DFT results

HSE06+D3 gives Sn3TiSSe7 (No. 156) ((0001) in-plane biaxial strain of +0.75%) an atomic volume of 25.5 A^3/atom.
DFT (r2SCAN) predicts that In4AgNi2 (No. 166) has a density of states N(E) averaged over approximately EF ± 0.2 eV of 0.450 states/eV per atom, a polycrystalline shear modulus in the Voigt-Reuss-Hill approximation of 27.54 GPa, a Young's modulus (Voigt–Reuss–Hill average) of 74.21 GPa, a C11 of 110.3 GPa, a C12 of 64.89 GPa and a C13 of 64.54 GPa.
DFT (PBEsol) gives Zr2In2Se3S3 (No. 6) an atomic volume of 23.1 A^3/atom.
mTASK gives HgZnCd4Se6 (No. 1) a calculated minimum vertical band gap of 1.728 eV.
SG4 gives L21 SnCuNi2 ((111) in-plane biaxial strain of -1%) an atomic volume of 12.7 A^3/atom. Measurements on unstrained SnCuNi2 (Fm-3m) find a volume of 13.05 Å³/atom (diffraction).
HSE06+D3 gives GaAlS2Se (No. 36) ((010) in-plane biaxial strain of -1.6%) a calculated Eg of 3.30 eV.
PET-OMat-S+D3(BJ) (machine-learned potential) gives AuCsC2 (No. 131) an atomic volume of 29.7 A^3/atom.
DFT (r2SCAN) predicts that Pt3CoY2Si4 (No. 115) has a polycrystalline transverse sound velocity of 2.613 km s⁻¹ and a Debye temperature ΘD from the average sound velocity of 341.5 K.